Computed values

α-scandium, at a pressure of 1.5 GPa / PET-OMat-S (machine-learned potential) (remark: without LO-TO splitting) / maximum zone-center phonon frequency (no LO-TO splitting): 235 cm-1 [lab value: Sc (P63/mmc) at ambient pressure: highest zone-centre phonon = 230.5 cm⁻¹ (inelastic neutron scattering)]
lonsdaleite (C) (P63/mmc), +2% biaxial strain in the (0001) plane / SCC-DFTB (tight binding) / conduction-band effective mass: 0.52 m₀ [lab value: unstrained C (diamond, Fd-3m): electron mass = 0.386 m_e (single crystal, conductivity, time-resolved cyclotron resonance)]
ordered LiTa0.5Nb0.5O3 (R-3, no. 148) / SevenNet-0 (machine-learned potential) (remark: without LO-TO splitting) / maximum zone-center phonon frequency (no LO-TO splitting): 859 cm-1
NaSi (I41/acd) / PBE0@PBE / calculated min. direct gap: 2.015 eV